DFT results

[LAK ΔSCF on r2SCAN geometries] a-InGaZnO (In:Ga:Zn = 1:1:4), O atom (neighbours Zn at 2.02 Å (which has 5 O), Zn at 2.04 Å (4 O), In at 2.11 Å (4 O), Zn at 2.19 Å (6 O); 2.56 Å from the defect) at interstitial H (charge -1; as H on metal; nearest metals Zn at 1.7 Å, In at 1.8 Å, Zn at 2.6 Å, Ga at 3.2 Å and Zn at 3.2 Å) (remark: not checked against measurements; a learned potential made the glass; usually not the lowest form at this charge; without the cell's charged background, about 0.2 eV higher per unit of positive charge): O 1s core-level binding energy shift relative to the O average in the defect-free film = -1.09 eV
[r2SCAN+rVV10] α-cristobalite SiO2(101) with 4.9 single silanols per nm², Si atom (in SiH3; bonded to 3 H, and to O of the surface) of the adsorbed product of the step O-H* + Si2H6 → O-SiH3* + SiH4, coverage 0.61 per nm² (remark: the product may have lower forms): r(Si-H) = 1.48 Å, distance from adsorbate Si to the bonded surface O atom = 1.63 Å, height along the surface normal, measured from the adsorbate-free slab's topmost heavy atom = 1.4 Å
[rev-vdW-DF2] CH3C(O)CHCCHCH(ads) → CH3C(O)CHCCHC(ads) + H(ads) on the Ir(111) surface: C–H distance in the transition state, breaking bond = 1.52 Å, magnitude of the imaginary vibrational wavenumber at the saddle point, slab kept rigid = 861 cm^-1, net atomic Bader charges summed over the adsorbate in the transition state = -0.68 e, ZPE correction to the forward barrier = -0.14 eV
[DFT (r2SCAN)] interstitial H in amorphous In-Ga oxide (In:Ga = 1:2), charge -1, with H bonded to Ga at 1.63 Å, In at 1.87 Å, and 2.48 Å from the nearest O (remark: a learned potential made the glass; this method's wavenumbers just missed their lab check): frequency of the highest harmonic H mode = 1840 cm^-1, Bader charge on H = -0.45 e
[RPBE//r2SCAN+rVV10] bare Cu(100), reaction aniline → C6H6N* + H* (by C-H scission), 1.01 nm² cell (remark: not checked against measurements): ΔE_r for forming the adsorbed products from the non-interacting reactants = 1.10 eV
[r2SCAN + T-matrix and Boltzmann transport] c-Si, substitutional hydrogen dopant, charge state +1, H relaxed off-center, resembling an interstitial–vacancy pair, free-carrier scattering neglected (remark: this method missed its lab check on dopants that give free carriers; rough, as an atom is too loosely held to be harmonic): defect density threshold for 10% suppression of κ_ph at T = 300 K = 1.1e+18 cm^-3, defect density threshold for 50% suppression of κ_ph at T = 300 K = 2.6e+19 cm^-3
[ωB97M-V//r2SCAN+rVV10] RuCpEt(CO)2 adsorbed on amorphous Si3N4 with 4.3 NH2 and 4.3 NH per nm², molecularly adsorbed at 0.86 per nm² (remark: not checked against measurements; one small patch, and a learned potential made the glass; the surface is metastable, as it has a lower form; at best metastable, as a reacted form is lower in r2SCAN+rVV10): binding energy to the surface (negative if bound) = -0.87 eV
[transition-state theory on r2SCAN+rVV10] a single Mo adatom on two layers of pseudomorphic Ag on W(110) (remark: not checked against measurements; a lower site may have been missed; the added element's arrangement is assumed; the prefactor is assumed, and may be tenfold off): rate per path of the adatom exchange mechanism with a surface-layer atom at 25 °C = 0.012 s⁻¹, rate per path of the adatom exchange mechanism with a surface-layer atom at 100 °C = 8.7 s⁻¹, rate per path of the adatom exchange mechanism with a surface-layer atom at 250 °C = 16000 s⁻¹, rate per path of the adatom exchange mechanism with a surface-layer atom at 400 °C = 1e+06 s⁻¹
[transition-state theory with Eckart tunneling on PW6B95-D3(BJ)//ωB97X-D3(BJ)] gas-phase reaction Si(CH3)3(NHSi(CH3)3) + SiF(OH)(OSiH3)2 → Si(CH3)3(OSiF(OSiH3)2) + Si(CH3)3(NH2), second reactant: a molecular model of a silanol beside a fluoride; surface modeled: silica (remark: not checked against measurements): log10(k_∞/cm³ molecule⁻¹ s⁻¹) at 100 °C = -25.6, log10(k_∞/cm³ molecule⁻¹ s⁻¹) at 200 °C = -24.1, log10(k_∞/cm³ molecule⁻¹ s⁻¹) at 300 °C = -23.1, log10(k_∞/cm³ molecule⁻¹ s⁻¹) at 400 °C = -22.5
[r2SCAN+rVV10] amorphous SiOₓ with x = 1.75 (modelled as Si40O70), reaction Si-O + HF → Si-F + H-O of one molecule with one Si-O bond, at one 1.63 Å bond picked as typical, with the attacked Si bonded to 3 O and 1 Si, and the leaving O to 2 Si at an angle of 147° to the bond (remark: the glass is a bond-switching model; the attacked bond doesn't fully break): zero-point energy correction to the transition-state energy relative to the free gas and the empty glass = 0.03 eV, ZPE-corrected minus uncorrected reaction energy (both measured from the free gas and the empty glass) = 0.10 eV
[optB86b-vdW] bilayer of WSSe (S-W-Se from the bottom) on MoSSe (Se-Mo-S from the bottom) in AbA BaB stacking, registry given bottom first, anions in caps, strained to a shared lattice constant a (remark: not checked against measurements): VBM energy with the top-side vacuum level set to zero = -4.795 eV, vacuum-aligned CBM (top-side vacuum reference) = -3.787 eV
[r2SCAN + T-matrix and Boltzmann transport] 3C-SiC [F-43m], Cl on C's site, charge +1, no free-carrier scattering, 1e20 defects/cm³ (remark: this method missed its lab check on dopants that give free carriers; the defect's scattering is probably a little low; may not be converged in the phonon mesh): κ_lat at 300 K with boundary scattering (L = 20 nm) = 28.9 W/(m K), κ_lat at 300 K with boundary scattering (L = 100 nm) = 61.0 W/(m K), κ_lat at 300 K with boundary scattering (L = 1000 nm) = 103 W/(m K)
[hybrid DFT (HSE06)] bixbyite In2O3, iron substitutional on indium, charge +2, spin 3/2, on the In site with 6 O at a mean 2.18 Å, about S6 symmetry, nucleus: In with 6 O at 2.10 to 2.33 Å, 3.33 Å from the atom with the most spin, mean of 6 alike (remark: the isotropic part lacks core polarization): ¹¹⁵In HFC tensor principal value closest to zero = 16.9 MHz, intermediate-magnitude principal value of the ¹¹⁵In hyperfine tensor = 17.0 MHz, ¹¹⁵In hyperfine A-tensor eigenvalue with the largest absolute value = 22.2 MHz
[B2GP-PLYP-D3(BJ)//ωB97X-D3(BJ)] gaseous PtBr⁺, triplet, cation of: platinum monobromide (remark: the singlet is spin-contaminated, so the true gap is probably about twice this): E_el(S = 0) − E_el(S = 1) = 0.14 eV
[ωB97X-D3(BJ)] gas-phase protolysis NiCp2 + HI → NiCpI + CpH: S(TS) − S(separated reactants) at 298 K and 1 bar on the triplet path = -130.7 J/(mol K), zero-point component of ΔH‡ for the S = 1 pathway vs. separated reactants = 0.7 kJ mol⁻¹
[DFT (PBEsol)] hexagonal Ru [P63/mmc], N adatom on the (0001) surface, dense-packed B step with triangular microfacets, non-reconstructed (01-19) vicinal with an A-B-A-B step sequence and 10.5 Å mean step spacing, step-site N* bound to 2 Ru_edge, one every 8.1 Å of step: height relative to the unrelaxed step edge = 0.96 Å, signed horizontal distance from the ideal, unrelaxed step edge (downhill positive) = 0.48 Å, minimum N-Ru distance = 1.82 Å
[DFT (PBEsol)] C solute at the Σ13 (431)/[-111] symmetrical tilt grain boundary of bcc Mo, 1 solute atom per 1.01 nm² (remark: the same calculation in r2SCAN missed its lab check): ΔE_seg for the lowest-energy segregation site, bulk Mo interstitial reference (negative = attractive) = -1.77 eV
[r2SCAN+rVV10 on rescaled r2SCAN geometries] cubic RuAl [Pm-3m]: ΔE_f = -0.71 eV atom⁻¹; vs lab value: formation enthalpy -109 kJ/mol (calorimetry)
[optB88-vdW//rev-vdW-DF2] CH3NC adsorbed on Si/Ti-terminated C54-TiSi2(131) (axes a < b < c) (remark: the same calculation in rev-vdW-DF2 missed its lab check): ΔE_form with CH4, NH3 and H2 gases as the energy reference = 1.86 eV
[ωB97M(2) with measured sublimation enthalpies] the reaction Rh(EtCp)(chd)(g) + 39/2 O3(g) → Rh(s) + C6H6(g) + 7 CO2(g) + 39/2 O2(g) + 11/2 H2O(g), chd: 1,3-cyclohexadiene (remark: the same calculation in ωB97M-V missed its lab check): ΔH(298 K) of reaction = -78.41 eV
[HSE06 on r2SCAN geometries] a-InGaO (In:Ga = 1:5), Ga atom (neighbours O at 1.84, 1.88 and 1.89 Å; H at 1.58 Å; nearest metal Ga at 2.77 Å; 1.58 Å from the defect) at an O vacancy holding one H (charge 0; as H on metal; the missing O was bonded to 1 In and 2 Ga; nearest metals Ga at 1.8 Å, Ga at 2.0 Å, In at 2.1 Å, Ga at 3.6 Å and Ga at 3.6 Å) (remark: a learned potential made the glass; it may ionize in a larger cell; this form is never the stable one in HSE06): l = 0 component of the spin population in the atom's PAW augmentation sphere = 0.008 electrons, α minus β p-electron population in the atom's PAW sphere = 0.012 electrons, n_d↑ − n_d↓ in the atom's PAW sphere = 0.005 electrons
[HSE06 ΔSCF on r2SCAN+rVV10 geometries] amorphous Al2O3 surface with OH at an areal density of 7.2 nm⁻², N atom (in C12H31N4W; bonded to 2 C and W; accepting an H bond from O) of reacted W(NtBu)2(NMe2)2 (turned into C12H31N4W (with H from the slab, on O)), coverage 0.45 × 10¹⁴ cm⁻² (remark: not checked against measurements; one small patch, and a learned potential made the glass; the surface is metastable, as it has a lower form; other products may be lower): core-level N 1s binding-energy shift (relative to N bonded to 2 C and W in gaseous W(NtBu)2(NMe2)2) = 0.13 eV
[RPBE//r2SCAN+rVV10] adsorbate-free GaSb(110), reaction Mg (adatom) + Ga (top layer) → Mg (top layer) + Ga (adatom) (an adatom's exchange into the top layer), surface supercell of 1.58 nm² (remark: not checked against measurements): reaction energy (negative = exothermic) = 0.18 eV, ΔE_r to the product at the lowest-energy site found = 0.07 eV
[hybrid DFT (HSE06)] wurtzite AlN, interstitial carbon atom, charge +3, spin 1/2, about C3v symmetry, nucleus: Al with 4 N at 1.86 to 2.01 Å, 2.45 Å from the atom with the most spin, mean of 3 alike (remark: this charge is never the stable one; a lower, rearranged state exists): aluminum-27 nuclear quadrupole coupling eQV_zz/h = 14.0 MHz, asymmetry of the EFG tensor = 0.04, Voronoi spin population of the atom = 0.019 electrons, local s-channel spin population (PAW-sphere projection) = 0.002 electrons, atomic d spin population ρ_d (PAW sphere) = 0.006 electrons
[rev-vdW-DF2] BH2OCH(CH2N(CH3)2)(CH3) adsorbed at the (111) facet of Ni (remark: this method missed its lab check): ΔE_ads (negative for stable adsorption) = -1.73 eV, ΔE_f (references: BH3(g), H2O(g), CH4(g), NH3(g), H2(g)) = 0.88 eV
[PBEsol on HSE06 geometries] rock-salt MgO, carbon substitutional on oxygen, charge +2, spin 1, about C2v symmetry, nucleus: Mg with 5 O at 1.90 to 2.16 Å and 1 C at 2.10 Å, 2.1 Å from the atom with the most spin, mean of 2 alike (remark: this charge is never the stable one; the isotropic part lacks core polarization): ²⁵Mg Fermi contact term a_iso = 0.40 MHz, ²⁵Mg axial hyperfine parameter b (A∥ = a + 2b) = -0.74 MHz
[r2SCAN+rVV10] Cl2 adsorbed on TiN(111), with a full layer of O in the places of the next N, and H on one O in three, coverage 1.08 per nm², intact (remark: not checked against measurements; an idealized termination; at best metastable, as a reacted form is lower in r2SCAN+rVV10): binding energy to the surface (negative if bound) = -0.49 eV
[hybrid DFT (HSE06)] interstitial O near the interface of amorphous HfO2 on amorphous In3GaZn2O8, 2.8 Å into the amorphous HfO2 from interface 1, bonded to 3 Hf + 1 O at charge +2, bonded to 3 Hf at charge -2 (remark: one site in one model; a metastable level; the glass itself may hold the carrier; the defect moves or rebonds away from this site; this method missed its lab check): 0/-1 trap level above the valence band edge of amorphous In3GaZn2O8 = 1.37 eV, CTL (0/-1) depth below the a-In3GaZn2O8 CBM = 0.90 eV, 0/-1 trap level above the valence band edge of amorphous HfO2 = 1.81 eV, CTL (0/-1) depth below the a-HfO2 CBM = 3.74 eV
[DFT (r2SCAN)] amorphous InGaZnO4 (cooled at 270 K/ps), O atom (bonded to 2 In and 1 Ga at 1.89 to 2.19 Å), defect-free, quenched sample 4 (remark: such values missed their lab check; a learned potential made the glass): ¹⁷O quadrupolar coupling constant C_Q = 4.86 MHz, asymmetry η_Q of the quadrupole coupling tensor = 0.72
[scalar-relativistic CCSD(T)] an isolated pair of neutral Li and Fe atoms, lowest electronic state found, classical scattering by the repulsive part of the potential, by centre-of-mass energy (remark: not checked against measurements): σ_MT(E = 100 eV) = 1.46 Å², σ_MT(E = 300 eV) = 0.730 Å², σ_MT(E = 1000 eV) = 0.298 Å², σ_MT(E = 3000 eV) = 0.113 Å²
[ωB97M-V//ωB97X-D3(BJ)] the gas-phase dissociation GeMe2(vinyl)⁻ → GeMe(vinyl) + CH3⁻ (remark: not checked against measurements): reaction energy for dissociation at 0 K = 3.24 eV
[r2SCAN+rVV10] bare NiSi(010), in the setting Pnma, whose b is the shortest axis, S atom (bonded to 2 C, and to Si of the surface) of intact adsorbed thiophene, coverage 0.89 per nm² (remark: the thin slab distorts; the surface is metastable, as it has a lower form): smallest bond length d(S–C) = 1.78 Å, longest S-C bond distance = 1.86 Å, distance from adsorbate S to the bonded surface Si atom = 2.47 Å, height along the surface normal, measured from the adsorbate-free slab's topmost heavy atom = 2.0 Å